Calculated properties

rhombohedral PbGe2C (R3m) by AM05 → volume 21 Å³ per atom
hexagonal ordered Ge1.5Si1.5N4 (P-6), +1.5% biaxial strain in the (0001) plane by DFT (PBE) → energy relative to the unstrained cell 7.099 meV/atom, mean in-plane stress, positive in tension 6.608 GPa
hexagonal CdIn2HfO6 (P-6m2) by SevenNet-l3i5 (machine-learned potential) → bulk modulus 118 GPa
orthorhombic ordered Sn0.5Ge0.25Si0.25 (Pmm2), -2% biaxial strain in the (001) plane by DFT (r2SCAN) (remark: doubtful) → density of states within about 0.2 eV of the Fermi level 0.036 states/eV per atom
rhombohedral Ti2Si3C3Sn2 (R3m) by DFT (r2SCAN) → energy of formation 0.3 eV per atom
monoclinic Mg2GeSiN4 (Pc), +2% uniaxial strain along [100] by rSCAN → hole mass (harmonic mean over directions) 1.624 m_e
hexagonal LuFe6Ge3Si3 (P-6m2), spins alternating (0001) planes by AM05 (remark: doubtful: it includes the strain energy of another functional's geometry) → energy relative to the ferromagnetic start -19.63 meV per Fe atom
InN (P-6m2), started as P-6m2 by DFT-LDA → volume 15 Å³ per atom [experiment: InN (P63mc): volume = 15.39 Å³/atom (diffraction)]
PdSi (P4/nmm) by PET-OMat-S (machine-learned potential) → volume 14 Å³ per atom [experiment: PdSi (Pnma): volume = 14.51 Å³/atom (diffraction)]
Mn2CuAuIn8 (P422), -1% uniaxial strain along [110] by PET-OMat-S (machine-learned potential) → energy relative to the unstrained cell 0.505 meV/atom, uniaxial stress, positive in tension -0.754 GPa
VS (Cmcm) by DFT-LDA → calculated band gap 0.0 eV
orthorhombic Ag2S (Cmcm), -1.5% biaxial strain in the (001) plane by DFT (PBEsol) → energy relative to the unstrained cell 3.137 meV/atom, mean in-plane stress, positive in tension -1.755 GPa